DFT results

CoAgCu4 (space group Cm) by GGA-PBE → ρ_calc 9.060 g/cm3, average nearest-neighbor distance 2.567 Å, lattice parameter a 8.344 Å, length of lattice vector b 3.684 Å, lattice parameter c 5.305 Å, conventional unit cell angle β 108.8 deg
RbW2O6 (rubidium tungsten oxide) (space group #227) by DFT-LDA → average volume per atom 14.9 Å³/atom
wurtzite MgTe (space group P63mc) by BLYP → elastic Debye temperature θ_D 202.6 K
Lu-Pt-Ga compound LuPtGa2 (space group #123) by GGA-PBE (remark: doubtful: it includes the strain energy of another functional's geometry) → formation energy -0.68 eV/atom
Co-Fe compound CoFe (space group #65) by PW91 → net magnetic moment μ 2.17 Bohr magnetons per atom; vs experiment: CoFe (Pm-3m): net moment 2.42 μB/atom (at room temperature, by vibrating sample magnetometry, on an annealed powder)
WMoS4, sheet by GGA-PBE (remark: doubtful) → m_h* (harmonic average over directions) 2.414 m_0
PtSSe (space group Cm) by rVV10 → ⟨d⟩ from the Pt site to its 6 NNs 2.503 Å
HfSnSi2O8 (space group #82) by LAK (remark: doubtful: it includes the strain energy of another functional's geometry) → formation energy -2.89 eV/atom
delta3-molybdenum mononitride by GGA-PBEsol → lattice parameter a 5.678 Å, lattice parameter c 5.628 Å, ρ_calc 9.296 g/cm3, average nearest-neighbor distance 2.133 Å, minimum first-shell distance around N 2.120 Å, distance from N to its farthest first-shell neighbor 2.201 Å; vs experiment: a = 5.725, c = 5.608 Å (hexagonal, N superlattice); MoN (hexagonal): density 9.2 g/cm³ (298 K)
CaF2-type platinum dialuminide by EAM (force field) → C11 132.5 GPa, C12 112.2 GPa, C44 -21.98 GPa
SnHfSSe3, sheet by GGA-PBEsol → wavenumber of the lowest-lying optical phonon at the Brillouin zone centre (negative if imaginary) 40.75 1/cm
HfSnO4 (hafnium tin oxide) (space group #65), (001) biaxial strain, ε = +1.6% by GGA-PBEsol → lattice parameter a 6.882 Å, length of lattice vector b 6.934 Å, lattice parameter c 3.163 Å, ρ_calc 7.946 g/cm3, average nearest-neighbor distance 2.077 Å, minimum first-shell distance around Sn 2.084 Å